First-principles data

GW (G₀W₀@r²SCAN) gives MgBeSn2As4 (I-4) a calculated bandgap of 1.37 eV.
HISS+SOC predicts that a (112̄0) slab of trigonal BaGaGeH (P3m1) (8.6 Å thick film) has a calculated bandgap of 1.09 eV.
HISS gives a (010) slab of monoclinic Hf₂CoAu (P2₁/m) (8.3 Å thick film) a calculated bandgap of 0.00 eV.
mBEEF gives the (110) surface of TiTaNbRh (P4mm) (4.5 Å film) a calculated bandgap of 0.00 eV.
HSE06+D3 predicts that rhombohedral H₃SBr (R3m) has a calculated bandgap of 5.74 eV.
HSE gives Sc4Zr5 (I4/mmm) a calculated bandgap of 0.00 eV.
N12 gives a (112̄0) slab of trigonal Sc₃HfC₂Sb₂ (P3m1) (8.4 Å thick film) a calculated bandgap of 0.00 eV.
r²SCAN+rVV10 gives a (100) slab of orthorhombic Pt₂GeSi (Pmma) (7.3 Å thick film) a calculated bandgap of 0.00 eV.
r²SCAN gives the (100) surface of LaRuIrGa2 (I-4m2) (6.5 Å film) a calculated bandgap of 0.00 eV.
HSE12s gives a freestanding sheet of monoclinic Bi₂In₂Sb₂Te₉ (C2/m) (number of layers: 2) a calculated bandgap of 0.52 eV.
HSE predicts that the (100) surface of LaPt2Ge (Pnma) (11.4 Å film) has a calculated bandgap of 0.00 eV.
As measured, RuGe (P213) has a band gap of 0.15 eV (B20 cubic, ceramic, electrical resistivity). optB88-vdW gives FeSi-type RuGe (remark: doubtful: the gap is so narrow that the bands may be crossed or inverted) a calculated bandgap of 0.10 eV.